Sn₂GeSiN₄ [I4̄, no. 82] by PET-OMAD-S (machine-learned potential) → volume per atom 13.7 Å³ per atom
V2Co [I4/mcm] by DFT (PBEsol) → volume per atom 12.2 Å³ per atom
zirconium monosilicide (ZrSi) [Cmmm, no. 65] by r2SCAN meta-GGA → volume per atom 18.3 Å³ per atom [expt.: ZrSi (Cmcm): volume = 17.49 Å³/atom (diffraction)]
Ga₄GeO₄ [Cmc2₁, no. 36] by HSE06 hybrid DFT → volume per atom 17.0 Å³ per atom
Ti₅Cu₄Pt [P4/mmm, no. 123] by r2SCAN meta-GGA → volume per atom 14.6 Å³ per atom
scandium dioxide (ScO₂) [C2/m, no. 12] by r2SCAN meta-GGA → volume per atom 10.5 Å³ per atom
Bi₂AsSeCl [I4̄m2, no. 119], at a pressure of 2 GPa by DFT-LDA → volume per atom 25.7 Å³ per atom
NbW₇ [P4/mmm, no. 123] by PET-OMAD-S (machine-learned potential) → volume per atom 15.9 Å³ per atom
Ta₄Ga₃Al [Pmm2, no. 25], +1.5% axial strain in the [001] direction by HISS+SOC → volume per atom 16.2 Å³ per atom
Ca₂IrPtO₆ [P3̄m1, no. 164] by r2SCAN meta-GGA → volume per atom 13.1 Å³ per atom
TcPt₃O₆ [Cmmm, no. 65] by HSE06 hybrid DFT → volume per atom 11.1 Å³ per atom
NiAg₂ [C2/m, no. 12], at a pressure of 16 GPa by EAM (force field) → volume per atom 13.8 Å³ per atom
RbAlBiH [R3m] by PET-OMAD-S (machine-learned potential) → volume per atom 28.3 Å³ per atom
NbWCu₂Al₄ [C2, no. 5] by r2SCAN meta-GGA → volume per atom 14.6 Å³ per atom
Cu₂GaMnSe₄ [Ama2, no. 40] by CHGNet 0.3.0 (machine-learned potential) (remark: not the ground state) → volume per atom 22.5 Å³ per atom
TaWCo₆ [Pmm2, no. 25], (001) in-plane biaxial strain of -1% by EAM (force field) → volume per atom 12.1 Å³ per atom
dysprosium disilicate (Dy₂Si₂O₇) [C2/m, no. 12] by HSE12 → volume per atom 13.1 Å³ per atom [expt.: Dy2Si2O7 (P-1): volume = 12.03 Å³/atom (293 K, diffraction)]
Ti₂BiSb₃ [Fmm2, no. 42] by PET-OMAD-S (machine-learned potential) → volume per atom 21.7 Å³ per atom
LaZnHfAs₃ [P2₁/m, no. 11] by DFT (PBEsol) → volume per atom 22.0 Å³ per atom
MgGa₂SiN₄ [I4̄2m, no. 121] by DFT (PBEsol) → volume per atom 11.0 Å³ per atom
NiWO4 [P2/c], at 2 GPa by r2SCAN meta-GGA → volume per atom 10.5 Å³ per atom [expt.: NiWO4 (P2/c) at ambient pressure: volume = 10.65 Å³/atom (diffraction)]
YSc2ZnN [P4/mmm] by mBEEF → volume per atom 18.8 Å³ per atom
CdBiO₂F [P2₁/m, no. 11] by rev-vdW-DF2 → volume per atom 16.6 Å³ per atom
A15 V₃Pt, at a pressure of 1.5 GPa by TM → volume per atom 13.6 Å³ per atom [expt.: V3Pt (Pm-3n) at ambient pressure: volume = 13.95 Å³/atom (diffraction)]
Sn6S2SeTe3 [Pmmm] by r2SCAN meta-GGA → volume per atom 29.1 Å³ per atom
Pb₅MgSe₃Te₃ [P3m1, no. 156], (112̄0) in-plane biaxial strain of -4.5% by DFT (PBEsol) → volume per atom 27.9 Å³ per atom
zinc-blende indium antimonide by TPSS → volume per atom 35.9 Å³ per atom [expt.: volume = 34.12 Å³/atom (diffraction)]
Nb₂Ti₂BiSb [I4mm, no. 107] by DFT (PBEsol) → volume per atom 19.9 Å³ per atom
SrCa₃Ir₂Ag₂N₂ [Fmmm, no. 69] by SevenNet-0 (machine-learned potential) → volume per atom 21.0 Å³ per atom
Ag5Al2 [P-1] by PET-OMat-S (machine-learned potential) → volume per atom 17.1 Å³ per atom
Au₃PSSe₃ [Cm, no. 8] by PET-OMAD-S (machine-learned potential) → volume per atom 22.5 Å³ per atom
SrGa₆ [Pm3̄m, no. 221] by SevenNet-l3i5 (machine-learned potential) → volume per atom 29.6 Å³ per atom